- YWB4 (P6/mmm): PET-OMat-S (machine-learned potential) B_0 240 GPa
- LuMo5 (P4/mmm, tetragonal), +1% [100] uniaxial strain, lateral dimensions fixed: DFT (r2SCAN) D(E) averaged from about 0.2 eV below to about 0.2 eV above E_F 0.735 states/eV per atom, E_strain 1.836 meV/atom, uniaxial stress (+ tensile, − compressive) 3.492 GPa
- YRh2NiB (P4/mmm, tetragonal): DFT (PBEsol) formation enthalpy -0.72 eV atom⁻¹
- RbCsPtF6 (P312, trigonal): DFT (PBEsol) B_0 13 GPa
- Ta2Mo5 (I4/mmm): DFT (PBEsol) D(E) averaged from about 0.2 eV below to about 0.2 eV above E_F 0.549 states/eV per atom, G_H 106.5 GPa, E_Hill 281.0 GPa, second-order elastic constant C11 446.5 GPa, second-order elastic constant C12 170.2 GPa, second-order elastic constant C13 168.8 GPa
- magnesium germanium nitride (R-3m, rhombohedral), +0.5% strain applied along the [11-20] axis: DFT (PBEsol) (remark: doubtful) lattice thermal conductivity at 300 K, averaged over x, y and z 17.57 W/m-K, c-axis phonon thermal conductivity κ_ph at T = 300 K 14.53 W/m-K
- In3SbSeS (Cmcm, orthorhombic): HISS+SOC D(E) averaged from about 0.4 eV below to about 0.4 eV above E_F 0.255 states/eV per atom
- InGa2P2Sb (Imm2), -2.25% uniaxial strain along [010], other dimensions held: PET-OMAD-S (machine-learned potential) (remark: without LO-TO splitting) highest-frequency Γ mode without LO–TO splitting 337 1/cm
- Ni3PdIn8 (Pm-3m, cubic): hybrid DFT (HSE06) B_0 89 GPa
- Na2AlInH8 (Amm2, orthorhombic): DFT (PBEsol) (remark: doubtful) reciprocal of the direction-averaged inverse hole effective mass 1.256 m_e
- V6MoW3 (Amm2): PET-MAD-S 1.6 (machine-learned potential) (remark: without LO-TO splitting) highest-frequency Γ mode without LO–TO splitting 273 1/cm
- MnAlPb (Pnma, orthorhombic): hybrid DFT (HSE06) formation enthalpy 0.17 eV atom⁻¹
- GeSi3 (P3m1, trigonal), at 4 GPa: DFT-LDA atomic volume 19.6 Å3/atom
- Ga2Al3P3As2 (R3m), +1% biaxial strain in the (0001) plane: DFT (PBEsol) E_strain 2.314 meV/atom, mean in-plane stress (negative in compression) 1.717 GPa
- MgBe2ZnSe4 (P-42m, tetragonal): PBEsol+U relative permittivity ε_r (electronic contribution, averaged over directions) 5.951, zero-frequency electronic refractive index (directional average) 2.439, refractive index difference n_e − n_o 0.011
- HfMo3C4 (Cmmm), on the lattice of HfTa3C4: r2SCAN-L D(E) averaged from about 0.2 eV below to about 0.2 eV above E_F 0.611 states/eV per atom
- PbZn3SSe3 (Pmm2, orthorhombic): DFT (r2SCAN) atomic volume 25.2 Å3/atom
- silver indium ditelluride (R3m, rhombohedral): MS0 formation enthalpy -0.25 eV atom⁻¹; vs expt.: AgInTe2 (I-42d): formation enthalpy -115 kJ/mol (at 298 K, by electromotive force measurements)
- Y2SiBr2 (R-3m, rhombohedral): r2SCAN+D3(BJ) formation enthalpy -1.74 eV atom⁻¹
- In2Ga3P2Bi3 (R3m, rhombohedral): hybrid DFT (HSE06) (remark: doubtful: it includes the strain energy of another functional's geometry) formation enthalpy -0.08 eV atom⁻¹
- Ca2MnO3 (P-3m1, trigonal): PET-OMat-S (machine-learned potential) atomic volume 13.2 Å3/atom
- Mg2TiGeO6 (R3): rigid-ion Morse (force field) B_0 176 GPa
- VZnBr4 (C2/m, monoclinic), cell parameters taken from VCdBr4: DFT-LDA magnetic moment 0.50 μ_B/atom
- GaAlP2 (Pmn21, orthorhombic): DFT-LDA formation enthalpy -0.52 eV atom⁻¹
- Li2GeSSe2 (Imm2): optB88-vdW (remark: doubtful: it includes the strain energy of another functional's geometry) formation enthalpy -0.86 eV atom⁻¹
- CsAlS2 (Ama2, orthorhombic): HSE06+BSE binding energy of the first direct exciton 0.743 eV, refractive index n at 589 nm with electron-hole interaction 1.985
- Ga2Al2Te3SSe2 (P1, triclinic): hybrid DFT (HSE06) calculated band gap E_g 1.50 eV
- Fe6AlGaSi4 (I4/mmm, tetragonal): TPSS (remark: doubtful: it includes the strain energy of another functional's geometry) enthalpy of mixing ΔH_mix from the P4/mmm end members Fe3AlSi2 and Fe3GaSi2 -0.940 meV/atom
- Ge2SSe3 (C2/m, monoclinic): r2SCAN+rVV10 average distance from the Ge site to its 6 nearest neighbors 2.519 angstrom
- TiIrPtNi (Pmmm, orthorhombic): DFT (PBEsol) lowest zone-center optical phonon frequency (negative if imaginary) 116.9 1/cm
- BeCd2STe2 (I-4m2): DFT-LDA (remark: without LO-TO splitting) highest-frequency Γ mode without LO–TO splitting 468 1/cm
- KClF2 (C2/m, monoclinic): DFT (r2SCAN) atomic volume 21.2 Å3/atom